Benchmark for rock-salt YbS (Fm-3m)

Density: calculated: HSE06 hybrid DFT 7.33 g/cm³; DFT (PBE) 7.548 g/cm³; r²SCAN+rVV10 8.08 g/cm³; r2SCAN meta-GGA 7.94 g/cm³ | measured: 7.38 g/cm³
Cohesive energy: calculated: r²SCAN+rVV10 5.17 eV/atom; r2SCAN meta-GGA 4.95 eV/atom | measured: 199.4 kcal/mol, or 4.323 eV per atom (mass spectrometry)
Lattice constant a: calculated: r²SCAN+rVV10 5.524 Å; PBE+D3 5.491 Å; PBE0 5.708 Å; DFT (PBEsol) 5.46 Å; HSE06+D3 5.593 Å; B3LYP 5.784 Å; vdW-DF3-opt2 5.515 Å; DFT (PBE) 5.577 Å; vdW-DF2 5.748 Å; r²SCAN+D4 5.534 Å; r2SCAN meta-GGA 5.558 Å; RPBE 5.673 Å; BLYP 5.713 Å; HSE06 hybrid DFT 5.708 Å | measured: 5.694 Å
Bulk modulus: calculated: r²SCANh 60.7 GPa; rVV10 65.6 GPa; HSE06 hybrid DFT 57.8 GPa; LAK 68.2 GPa; HSEsol 62.2 GPa; r2SCAN meta-GGA 67.7 GPa; DFT-LDA 80.4 GPa; r²SCAN0 62.2 GPa; PBE0 58.5 GPa; vdW-DF2 53.8 GPa; vdW-DF3-opt2 69.5 GPa; DFT (PBE) 61.4 GPa; RPA, on the r²SCAN structure 66.6 GPa; SCAN 73.4 GPa | measured: 72 GPa (298 K); 74 GPa
Formation energy: calculated: PBE0 -2.304 eV/atom; r²SCAN+rVV10 -2.508 eV/atom; revTPSS -2.262 eV/atom; vdW-DF3-opt2 -2.257 eV/atom; RPBE -2.001 eV/atom; DFT (PBEsol) -2.227 eV/atom; BLYP -2.137 eV/atom; DFT (PBE) -2.119 eV/atom; HSE06 hybrid DFT -2.282 eV/atom; DFT-LDA -2.313 eV/atom; B3LYP -2.337 eV/atom; r²SCAN+rVV10, corrected for spin-orbit coupling -2.499 eV/atom; HSE06+D3 -2.463 eV/atom; LAK -2.373 eV/atom | measured: -97.9 kcal/mol, or -2.12 eV/atom (formation enthalpy, 298 K)
Volume: calculated: OFR2 20.71 Å³/atom; revPBE 22.52 Å³/atom; AM05 20.48 Å³/atom; DFT (PBEsol) 20.34 Å³/atom; r²SCAN, at 300 K with vibrations 21.76 Å³/atom; DFT-LDA 19.62 Å³/atom; LAK 22.34 Å³/atom; r2SCAN meta-GGA 21.46 Å³/atom; B3LYP 24.19 Å³/atom; HSE06 hybrid DFT 23.24 Å³/atom; HSEsol 22.34 Å³/atom; DFT (PBE) 21.73 Å³/atom; PBE0 23.24 Å³/atom; r²SCAN+D3(BJ)-ATM 21.12 Å³/atom | measured: 22.87 Å³/atom (diffraction)